Calculated properties

| Compound | Symmetry | System | Theory | Remark | Calculated minimum direct band gap [eV] | lab value |
|---|---|---|---|---|---|---|
| BaTi₂SnO₆ | P4/mmm | - | PBEsol+U | - | 1.822 | - |
| B3 AlP | - | -2.4% biaxial strain in the (110) plane | LDA | - | 2.895 | unstrained AlP (zincblende, F-43m): smallest direct gap = 3.62 eV (298 K) |
| YScAlN3 | P3m1 | - | HSE06 | - | 2.583 | - |
| 2H-WSe₂ | P6₃/mmc | +3% uniaxial strain along [11-20], other dimensions held | PBE0 | - | 2.514 | unstrained WSe2 (P63/mmc): smallest direct gap = 1.69 eV (0 K, reflectance of the A exciton) |
| LaSO | Cmce | -1.5% biaxial strain in the (001) plane | HSE06@PBE | - | 3.172 | - |
| BaPbO3 | Imma | +0.8% biaxial strain in the (001) plane | HSE06@PBE | doubtful: the step to a band edge, which was taken from another method's bands, may not hold here | 0.473 | - |
| Al3GaSb2As2 | Cmm2 | +3.6% biaxial strain in the (001) plane | HSE06@PBE | - | 0.835 | - |
| cubic LaAlO3 | Pm-3m | +3% biaxial strain in the (110) plane, other dimensions held | PW91 | - | 3.227 | unstrained LaAlO3 (R-3c): band gap = 5.6 eV (single crystal, optical measurement) |
| Sb₂Se₃ | Pnma | -2% biaxial strain in the (100) plane | LDA | doubtful: the k-points may have missed a band edge, or a crossing of bands | 0.848 | unstrained Sb2Se3 (orthorhombic, Pnma): smallest direct gap = 1.17 eV (298 K) |
| Li₃NbS₄ | P4̄3m | - | AM05+U | - | 3.052 | - |
| orthorhombic MgSiN₂ | - | - | PBE | - | 4.405 | MgSiN2 (Pna21): smallest direct gap = 6.35 eV (film, optical transmittance) |
| Cd₄HgTe₅ | Imm2 | - | PBE | - | 0.249 | Cd4HgTe5 (alloy, F-43m): band gap = 1.05 eV (300 K, optical transmission) |
| Pb2HfTiO6 | Amm2 | - | HSE06 | doubtful: the step to a band edge, which was taken from another method's bands, may not hold here | 3.643 | - |
| Nb₂O₅ | Pmmn | - | HSE06 | - | 4.453 | Nb2O5 (orthorhombic, Pbam): band gap = 3.5 eV |
| CdSiMoO₆ | P312 | - | GW (G0W0@PBE) | - | 3.575 | - |
| La₂YAl₃O₉ | Cmmm | at 6 GPa | PBE0@PBE | - | 6.012 | - |
| CsAlO₂ | Fd3̄m | - | GW (G0W0@PBE) | - | 6.701 | - |
| MoSeTe | R3m | +1% biaxial strain in the (0001) plane | GW (G0W0@PBE) | - | 1.614 | - |
| CsTlAs₂F₁₂ | P1̄ | -3.6% biaxial strain in the (001) plane | HSE06@PBE | - | 6.342 | - |
| SnWO₅ | Pm | +1.5% biaxial strain in the (001) plane, other dimensions held | PBE | - | 0.886 | - |
| fluorite CdF2 | Fm-3m | - | PBEsol | - | 3.384 | smallest direct gap = 8.4 eV |
| WMoTe₄ | - | ultrathin sheet | PBE | - | 1.188 | - |
| Zn₂SSe | P4̄m2 | +2.4% uniaxial strain along [001], other dimensions held | PBE | - | 1.351 | - |
| CuPt-ordered GaAlAs2 | R3m | +2% biaxial strain in the (0001) plane | r2SCAN | - | 0.724 | - |
| C₃Si | P4̄m2 | - | GW (G0W0@PBE) | - | 2.731 | - |
| CdZnTe₂ | P4̄m2 | - | GW (G0W0@PBE) | - | 1.660 | - |
| TiSiO₄ | P2 | - | B3LYP | - | 5.964 | - |
| K₄GeCS₆ | Cm | on the lattice of Ag4GeCS6 | HSE06@PBE | - | 2.899 | - |
| KLaZr2O6 | I-42m | +2.4% biaxial strain in the (001) plane | r2SCAN+rVV10 | - | 3.942 | - |
| Ba2Al4AsP3 | P21 | - | HSE06 | - | 1.660 | - |
| GaBN₂ | P6̄2m | - | LDA | - | 2.199 | - |
| Ta₃NbO₁₀ | Amm2 | - | HSE06 | - | 4.268 | - |